formula, space group, system, method, volume [Å³/atom], experiment
Li2HfF6, P-31m, at 3 GPa, DFT (PBEsol), 11, "Li2HfF6 (P-31m) at ambient pressure: volume = 11.06 Å³/atom (293 K, diffraction)"
MgSe, "R-3m, #166", -, HSE06+D3, 29, -
C4Cl3CoO4Ge, "R3, #146", -, PET-OMat-S+D3(BJ) (machine-learned potential), 20, -
C4H12F2CuN20, "P4nc, #104", -, r²SCAN+D3(BJ), 9, -
LuPt2Al2, "P4/nmm, #129", -, DFT (r2SCAN), 18, -
K2PdSe2, "Immm, #71", -, PET-OMAD-S (machine-learned potential), 26, -
IrAsTe, "Pmn21, #31", -, vdW-DF2, 23, -
SiTe, "Cmc21, #36", -0.75% uniaxial strain along [001], rev-vdW-DF2, 28, -